r2SCAN+rVV10 gives Ti<sub>2</sub>NF<sub>2</sub>Cl (space group Pmmm) a density of states within about 0.2 eV of the Fermi level of 0.400 states/eV per atom.
PW91 predicts that SnIn<sub>2</sub>S<sub>2</sub>Te<sub>2</sub> (space group I-4m2) has a density of states within about 0.2 eV of the Fermi level of 0.264 states/eV per atom.
RPBE predicts that SrHCl (strontium hydride chloride) (space group P4/nmm) has a static dielectric constant of 11.
DFT-PBE predicts that ScBAl<sub>2</sub>N<sub>4</sub> (space group Pm) has a volume of 10 Å³ per atom.
DFT-PBE predicts that ordered CdSe<sub>0.5</sub>Te<sub>0.5</sub> (space group P3m1) has a lattice constant a of 4.532 Å, a lattice constant c of 7.418 Å, a density of 5.429 g/cm³ and a mean distance to the nearest neighbour of 2.734 Å.
MACE-MPA-0 (machine-learned potential) gives CoRuSn<sub>4</sub> (space group P4/mmm) a bulk modulus of 94 GPa.
DFT-PBE predicts that ZrTi<sub>5</sub> (space group P-6m2) has a density of states within about 0.2 eV of the Fermi level of 1.007 states/eV per atom.
PET-MAD-S 1.6 (machine-learned potential) predicts that TaNbMoP<sub>3</sub> (space group Amm2) (uniaxially strained by -1% along [100]) has a volume of 15 Å³ per atom.
PET-MAD-S 1.6 (machine-learned potential) predicts that Ti<sub>4</sub>NbN<sub>5</sub> (space group R-3m) has a volume of 10 Å³ per atom.
r2SCAN+rVV10 predicts that hcp Al (space group P63/mmc) has a density of states within about 0.2 eV of the Fermi level of 0.390 states/eV per atom, a mean Fermi velocity of 15.03 10⁵ m/s, a shear modulus (Hill average) of 30.71 GPa, a Young's modulus (Hill average) of 82.74 GPa, an elastic constant C11 of 143.9 GPa and an elastic constant C12 of 66.52 GPa. When Al (Fm-3m) is measured, the shear modulus is 26 GPa (bulk) and the Young's modulus is 70 GPa (bulk).
DFT-r2SCAN gives Au<sub>4</sub>AgIn<sub>2</sub>Sn (space group Pmm2) (remark: doubtful: the k-mesh, or the interpolation on it, may be too coarse) a density of states within about 0.2 eV of the Fermi level of 0.321 states/eV per atom.
DFT-PBE predicts that LaTiRu2O6 (space group R3) has a density of 6.684 g/cm³, a mean distance to the nearest neighbour of 2.049 Å, a lattice constant a of 5.338 Å, a lattice constant c of 14.64 Å and a mean distance from the Ti site to its 6 nearest neighbours of 2.016 Å.
DFT-PBEsol gives HfW<sub>5</sub>N<sub>6</sub> (space group C2/m) a density of 15.34 g/cm³, a mean distance to the nearest neighbour of 2.083 Å, a lattice constant a of 9.855 Å, a lattice constant b of 4.177 Å, a lattice constant c of 6.317 Å and a β of the conventional cell of 100.2 °.
PET-MAD-S 1.6 (machine-learned potential) gives CsPt<sub>2</sub>Se<sub>3</sub> (space group R-3m) (under 6 GPa) a volume of 24 Å³ per atom.
DFT-PBEsol gives Li<sub>4</sub>NbCu<sub>3</sub>O<sub>8</sub> (space group C2/m) (+4.5% biaxial strain parallel to (001), zero out-of-plane strain) a calculated band gap of 0.0 eV.
DFT-PBE gives InCu<sub>7</sub>O<sub>4</sub> (space group C2/m) (+2.4% biaxial strain parallel to (001)) a lattice constant a of 6.604 Å, a lattice constant b of 6.221 Å, a lattice constant c of 8.858 Å, a density of 5.768 g/cm³, a mean distance to the nearest neighbour of 1.920 Å and a shortest distance from O to its first shell of neighbours of 1.852 Å.
DFT-PBE gives ordered Sn<sub>0.125</sub>Ge<sub>0.125</sub>Si<sub>0.75</sub> (space group R3m) (+3.6% biaxial strain parallel to (0001)) a lattice constant a of 8.275 Å, a lattice constant c of 9.616 Å, a density of 3.143 g/cm³, a mean distance to the nearest neighbour of 2.438 Å, a shortest distance from Ge to its first shell of neighbours of 2.506 Å and a longest distance from Ge to its first shell of neighbours of 2.599 Å.
RPBE+U predicts that Pr<sub>2</sub>NiTiO<sub>6</sub> (space group Fm-3m) (under 4 GPa) has a density of states at the Fermi level of 2.043 states/eV per atom, a spin polarisation near the Fermi level of 100 % and a largest spin moment on one atom of 2.069 μB.
DFT-PBE gives GeO<sub>2</sub> (germania) (space group C222<sub>1</sub>) an electron effective mass of 0.50 electron masses.
DFT (LDA) gives HfCo<sub>3</sub> (space group R-3m) a magnetic moment of 0.7 μB per atom. Experimentally, HfCo3 (C15, Fd-3m) has a saturation moment per atom of 0.09 μB.
DFT-PBE gives TaVS<sub>5</sub> (space group I4mm) (under 4 GPa) a density of states within about 0.2 eV of the Fermi level of 0.524 states/eV per atom.
WC gives MoZrN<sub>2</sub> (space group Pnnm) (remark: doubtful: it includes the strain energy of another functional's geometry) a formation energy of -1.1 eV per atom.
DFT-r2SCAN gives Au<sub>2</sub>In<sub>6</sub>Sn (space group P-3m1) (+2.4% biaxial strain parallel to (0001)) (remark: doubtful) a longest distance from Sn to its first shell of neighbours of 3.306 Å.
HSE06@PBE predicts that a sheet of SnCdSe2 (on the lattice of SnHgSe2) (remark: doubtful) has an electron affinity of 3.6 eV.
WC gives ordered Hf<sub>0.5</sub>Ti<sub>0.5</sub>O<sub>2</sub> (space group P4/nbm) (-2.4% biaxial strain parallel to (001)) a calculated band gap of 3.0 eV. As measured, Hf0.5Ti0.5O2 (orthorhombic, Pbcn) has an optical gap of 3.42 eV (film, annealed, indirect allowed transition, XPS Hf:Ti 0.38:0.62, optical absorption).
PBE0@PBE gives a 2D sheet of WSe<sub>2</sub> (tungsten diselenide) (same cell size and shape as WS<sub>2</sub>) a calculated band gap of 2.6 eV.
DFT-PBE gives SmMn2C2 (space group Fddd) a volume of 12 Å³ per atom.
DFT-PBE predicts that CoPtPd<sub>2</sub>Si<sub>4</sub> (space group Pm) (uniaxially strained by -0.75% along [001]) has a lattice constant a of 5.515 Å, a lattice constant b of 3.466 Å, a lattice constant c of 5.963 Å, a density of 8.438 g/cm³, a mean distance to the nearest neighbour of 2.372 Å and a shortest distance from Pd to its first shell of neighbours of 2.419 Å.
DFT (LDA) gives AgNO<sub>2</sub> (silver nitrite) (space group Imm2) (uniaxially strained by +2.4% along [100]) a hole mass (harmonic mean over directions) of 1.349 m_e, an energy relative to the unstrained cell of 0.478 meV/atom and a uniaxial stress, positive in tension of 0.478 GPa.
DFT-PBEsol gives NaInSe2 (space group R-3m) a volume of 24 Å³ per atom. When NaInSe2 (R-3m) is measured, the volume is 23.79 Å³/atom (diffraction).
GLLB-SC predicts that cubic perovskite SnHfO<sub>3</sub> (under 6 GPa) has a calculated band gap of 3.4 eV.
SevenNet-l3i5 (machine-learned potential) gives CaHgF<sub>4</sub> (space group Cmmm) a lowest optical phonon at the zone centre (negative if imaginary) of 25.43 cm⁻¹.